Cu3VO4 [Pmn21] was studied in HSE, where its computed band gap E_g equals 2.18 eV. When Cu3VO4 (I-42m) is measured, the optical gap is 1.17 eV (roughly, at an unstated temperature, by diffuse reflectance, on a powder).
Within DD-RSH-CAM with spin-orbit coupling, AlAsO4 [Cmmm] is found to have a computed band gap E_g of 5.24 eV.
Within HSE, In2TiS5 [P-1] is found to have a computed band gap E_g of 1.55 eV.
Within r2SCAN+U, Cr2O3 [Pbcn] is found to have a computed band gap E_g of 3.00 eV. In the lab, Cr2O3 (R-3c) shows a band gap of 3.3 eV (crystalline).
Within HSE, CuAu3Ga3AlTe8 [P2] is found to have a computed band gap E_g of 0.69 eV.
Sc2Ti4O11 [C2/c] was studied in r²SCAN, where its computed band gap E_g equals 3.06 eV.
Si3B4O12 [P1] was studied in HSE, where its computed band gap E_g equals 8.01 eV.
Sc4ZnAl3 [R-3m] was studied in r²SCAN, where its computed band gap E_g equals 0.00 eV.
Within r2SCAN+rVV10, RbBiO2 [Pbcn] is found to have a computed band gap E_g of 3.04 eV.
Within r2SCAN+rVV10, Ca3PbTe4 [Pm-3m] is found to have a computed band gap E_g of 1.48 eV.
Al2BiSb [I-42d] was studied in HSE, where its computed band gap E_g equals 1.27 eV.
SnF3 [C2/c] was studied in r2SCAN+rVV10, where its computed band gap E_g equals 4.15 eV.
ilmenite-type LiNbO3 was studied in r²SCAN, where its computed band gap E_g equals 4.42 eV. In experiments on LiNbO3 (R3c), the band gap is 4.0 eV (approximate value).
rhombohedral BaTiO3 was studied in HSE, where its computed band gap E_g equals 3.98 eV. Measurements on BaTiO3 (tetragonal perovskite) find a band gap of 3.2 eV (approximate value).
ordered SrHg1.5Cd0.5O3 [P63/mcm] was studied in SCAN, where its computed band gap E_g equals 2.14 eV.
Be2SiAs2Te [I-4m2] was studied in HSE, where its computed band gap E_g equals 1.45 eV.
Dy9S8F11 [Imm2] was studied in r2SCAN+rVV10 (remark: 4f levels left out), where its computed band gap E_g equals 1.66 eV.
K3Ba4AgZr4Nb4O24 [P-43m] was studied in HSE, where its computed band gap E_g equals 3.71 eV.
Nb2VO6 [P42/mnm] was studied in r2SCAN+U, where its computed band gap E_g equals 0.32 eV.
coesite (SiO2) [C2/c] was studied in HSE, where its computed band gap E_g equals 7.71 eV. When SiO2 (amorphous, fused silica) is measured, the band gap is 9.0 eV (298 K).
CsLiWO4 [I-4] was studied in HSE, where its computed band gap E_g equals 6.21 eV.
Within HSE06+D3, SrC2 [Cmce] is found to have a computed band gap E_g of 2.90 eV.
Cu2AuVSe4 [P-42c] was studied in HSE, where its computed band gap E_g equals 1.43 eV.
Within HSE, HoBO3 [R-3c] (remark: 4f levels left out) is found to have a computed band gap E_g of 7.00 eV.